Calculated properties

- orthorhombic In2SnSe2Te2 (Imm2): PET-MAD-S 1.6 (machine-learned potential) volume 29.6 Å³ per atom
- rhombohedral UNaO4 (R-3m): r2SCAN volume 13.3 Å³ per atom; vs experiment: volume 13.28 Å³/atom (diffraction)
- Ag4Zn2TiGeTe8 (C2): r2SCAN volume 30.6 Å³ per atom
- monoclinic SnTeS4 (P2/m): r²SCAN+D3(BJ) volume 23.8 Å³ per atom